BiMg2VO6 (Pnma, no. 62) was studied in PBE+D3, where its formation energy equals -2.32 eV per atom. demicheleite-(I) (BiSI) was studied in r2SCAN0, where its lattice constant a equals 8.755 Å, its lattice constant b equals 4.181 Å and its lattice constant c equals 10.632 Å. In experiments on it, a = 8.513, b = 4.176, c = 10.262 Å (powder X-ray diffraction, on the paper's own axes). Within LDA, foordite SnNb2O6 is found to have a formation energy of -2.69 eV per atom. chalcopyrite CuInSe2 (I-42d, no. 122) was studied in LDA, where its isotropic shear modulus equals 24.4 GPa, its isotropic Young's modulus equals 65.6 GPa, its isotropic Poisson's ratio equals 0.343, its elastic constant C11 equals 88.8 GPa, its elastic constant C12 equals 60.0 GPa and its elastic constant C13 equals 60.1 GPa. Experimentally, CuInSe2 (I-42d) has a shear modulus of 21.81 GPa (polycrystal, 295 K, from pulse-echo speeds of sound), a Young's modulus of 58.94 GPa (polycrystal, 295 K, from pulse-echo speeds of sound) and a Poisson's ratio of 0.35 (polycrystal, 295 K, from pulse-echo speeds of sound). Within LC-ωPBE, Ba2InSbSe5 (Cmc2_1, no. 36) (at the r2SCAN+rVV10 geometry) is found to have a theoretical least direct gap of 6.24 eV. Within optB88-vdW, fluorite-type SrCl2 (Fm-3m) is found to have an isotropic shear modulus of 14.3 GPa, an isotropic Young's modulus of 38.3 GPa, an isotropic Poisson's ratio of 0.334, an elastic constant C11 of 74.2 GPa, an elastic constant C12 of 20.7 GPa and an elastic constant C13 of 20.7 GPa. In the lab, it shows a shear modulus of 16.1 GPa (fluorite), a Poisson's ratio of 0.292, a C11 of 70.2 GPa (195 K, ultrasonic pulse echo) and a C12 of 16.4 GPa. Within r2SCANh, ErBiW2O9 (Pnma, no. 62) (remark: 4f levels left out) is found to have a theoretical band gap of 4.09 eV. Within AM05, CuAs2O4 (P42/mbc) is found to have a spin moment of Cu of 0.59 μB. spinel ZnCr2S4 was studied in r²SCAN (remark: without LO-TO splitting), where its highest zone-center phonon equals 386 cm⁻¹. Within rVV10, α-CaSiN2 is found to have a lattice constant a of 5.165 Å, a lattice constant b of 10.278 Å and a lattice constant c of 14.915 Å. In experiments on it, a = 5.123, b = 10.207, c = 14.823 Å (150 K, diffraction, on the paper's own axes). ZnAl2O4 spinel was studied in revTPSS, where its elastic constant C33 equals 284 GPa, its elastic constant C44 equals 136 GPa and its elastic constant C66 equals 136 GPa. In the lab, ZnAl2O4 (Fd-3m) shows a C44 of 139 GPa (spinel, single crystal, 298 K, Brillouin scattering). B2 CsBr was studied in revTPSS, where its elastic constant C33 equals 27.9 GPa, its elastic constant C44 equals 7.0 GPa and its elastic constant C66 equals 7.0 GPa. In the lab, it shows a C44 of 7.5 GPa (CsCl type, single crystal, 298 K).